First-principles data

Crystal	Symmetry	Case	experiment	Method	Remark	Result
Au2SiPSb	Amm2	-	-	SevenNet-0 (machine-learned potential)	-	lowest optical phonon at the zone centre (negative if imaginary) -33.06 cm⁻¹
monoclinic AlTaO4	Cm, No. 8	Cm atomic arrangement with 50% mixed pairs	AlTaO4 (C2/m): volume = 11.73 Å³/atom (diffraction)	PBEsol	-	volume 13 Å³/atom
trigonal InAlPAs	P3m1, No. 156	(0001) plane strained biaxially by +1%	-	PBEsol	doubtful	static permittivity 13
cubic SnS2	Fd-3m, No. 227	-	-	PBE+D3(BJ)	-	lowest optical phonon at the zone centre (negative if imaginary) 57.45 cm⁻¹